| crystal | space group | case | functional | computed band gap [eV] | lab value |
|---|---|---|---|---|---|
| cubic MgS2 | Pa-3 | -2% biaxial strain in the (001) plane | evGW@r2SCAN | 4.64 | - |
| tetragonal TaGe | I41md | - | r²SCAN | 0.00 | - |
| orthorhombic Al4InP3Se3 | Pmm2 | on the lattice of Al4GaP3Se3 | SCAN+rVV10 | 1.33 | - |
| SrYAl4 | F-43m | +1% biaxial strain in the (110) plane | HSE | 0.00 | - |
| tetragonal CuAgMnSiTe4 | I-4 | - | HSE | 1.31 | - |
| GaAl2N3 | I4/mmm | at 5 GPa | HSE | 4.20 | GaAl2N3 (alloy, P63mc): band gap = 4.87 eV (film, optical transmittance and reflectance) |
| VMoN | P31m | - | vdW-DF-C09 | 0.00 | - |
| Mg2Rh2Ge | C2/m | - | HSE | 0.00 | - |
| trigonal CdZn3S3Te | P3m1 | at 2 GPa | r²SCAN | 0.70 | - |
| tetragonal TaTiMoRh | P4mm | - | r²SCAN | 0.00 | - |
| tetragonal W2Ni | I4/mcm | - | HSE | 0.00 | - |
| monoclinic Sr2In2O5 | C2/m | - | r2SCAN+D3(BJ)-ATM | 2.26 | - |
| triclinic HgGaBr4 | P-1 | at 6 GPa | LDA | 2.23 | - |
| monoclinic BeCdHgZnS4 | Pm | - | HSE | 2.29 | - |
| Cd3Ag | Cmmm | - | HSE | 0.00 | - |
| tetragonal BaSi2 | I41/amd | - | HSE | 0.00 | BaSi2 (phase not stated): band gap = 1.3 eV (approximate value) |
| tetragonal Ti2PdAg | P4/mmm | - | HSE | 0.00 | - |
| orthorhombic Sn2S3Se | Ima2 | -1% biaxial strain in the (001) plane | HISS | 1.79 | - |
| W3Se2Te4 | P-6m2 | -0.8% uniaxial strain along [0001] | HSE | 0.62 | - |
| LaScNi2Sn2 | P-3m1 | at 2 GPa | r2SCAN+SOC | 0.00 | - |
| rhombohedral InGa2Te2 | R3m | - | HSE | 0.00 | - |
| NaLi2MoF6 | R-3 | -3% uniaxial strain along [0001] | HSE | 4.57 | - |
| monoclinic K3Sc3Se2STe3 | Cm | - | HSE | 1.66 | - |
| rhombohedral ZrNb3C3 | R3m | - | optB86b-vdW | 0.00 | - |